DFT results

With DFT-HSE06, we obtain for L12 TiIr3 (-1% equibiaxial strain in (001)) an electronic density of states near the Fermi level (within about 0.2 eV) of 0.486 states/eV per atom, a mean Fermi velocity ⟨v_F⟩ of 5.780 10⁵ m/s, an elastic strain energy of 4.838 meV/atom and a ⟨σ_∥⟩ (tension positive) of -5.638 GPa.
Calculations on CaPd3B [P4mm] with SevenNet-l3i5 (machine-learned potential) yield a lowest optical phonon frequency at Γ (imaginary shown as negative) of 91.97 cm^-1.
With PET-OMat-S (machine-learned potential), we obtain for spinel MgTi2O4 (+3% equibiaxial strain in (110)) a lowest optical phonon frequency at Γ (imaginary shown as negative) of 137.2 cm^-1.
Calculations on Cd3Zn4Se7 [R3m] (+2% equibiaxial strain in (0001)) with Stillinger-Weber (force field) yield a mean atomic volume of 25.4 A^3/atom.
With DFT-r2SCAN, we obtain for WRh3 [P63/mmc] an electronic density of states near the Fermi level (within about 0.4 eV) of 0.683 states/eV per atom.
Calculations on ScAgSeTe [R-3m] (1 GPa) with DFT-PBEsol (remark: doubtful) yield a one-third of the trace of the high-frequency dielectric tensor of 13.95 and a long-wavelength index of refraction (isotropic average) of 3.735.
Calculations on BaCa2LaCu [P4/mmm] with optB88-vdW (remark: doubtful: it includes the strain energy of another functional's geometry) yield a formation energy per atom of -0.01 eV atom⁻¹.
With MACE-MPA-0+D3(BJ) (machine-learned potential), we obtain for caesium lead bromide [R-3c] (+3% equibiaxial strain in (0001)) a mean atomic volume of 41.7 A^3/atom. Experiment gives unstrained CsPbBr3 (Pnma) a volume of 39.66 Å³/atom (293 K, diffraction).
Calculations on BaSr2GaO [P4/mmm] with SevenNet-0 (machine-learned potential) (remark: without LO-TO splitting) yield a highest-frequency Γ mode without LO–TO splitting of 247 cm^-1.
Calculations on Pb2MgN6C6O6 [R-3] with DFT-HSE06 yield a lowest optical phonon frequency at Γ (imaginary shown as negative) of 52.36 cm^-1.
With PBEsol+D3(BJ), we obtain for InGaS3 [Cmc21] (-0.75% biaxial strain in the (010) plane) a calculated lowest direct bandgap of 1.933 eV. Measurements on unstrained InGaS3 (P61) find a band gap of 2.73 eV (imaging spectroscopic ellipsometry).
Calculations on mercury(II) sulfate [Pmn2_1] with PET-MAD-S 1.6+D3(BJ) (machine-learned potential) yield a mean atomic volume of 12.6 A^3/atom. In experiments on it, the volume is 12.65 Å³/atom (diffraction).
Calculations on MgCuF4 [P2_1/c] with DFT-r2SCAN (remark: without LO-TO splitting) yield a highest-frequency Γ mode without LO–TO splitting of 554 cm^-1.
Calculations on ordered Ge0.8Sn0.2 [C2/m] with DFT-PBEsol yield an electronic density of states near the Fermi level (within about 0.4 eV) of 0.066 states/eV per atom.
With MACE-MPA-0 (machine-learned potential), we obtain for Ag2SnSe3 [Imm2] (remark: without LO-TO splitting) a highest-frequency Γ mode without LO–TO splitting of 207 cm^-1.
With DFT (LDA), we obtain for NbPd2Al [P4/mmm] a single-crystal elastic constant C13 of 179.1 GPa, a single-crystal elastic constant C33 of 277.6 GPa, a single-crystal elastic constant C44 of 124.8 GPa, a Poisson's ratio from the Hill-averaged bulk and shear moduli of 0.321, a polycrystalline longitudinal sound velocity of 5.818 km s⁻¹ and a speed of sound (shear waves, polycrystal) of 2.986 km s⁻¹.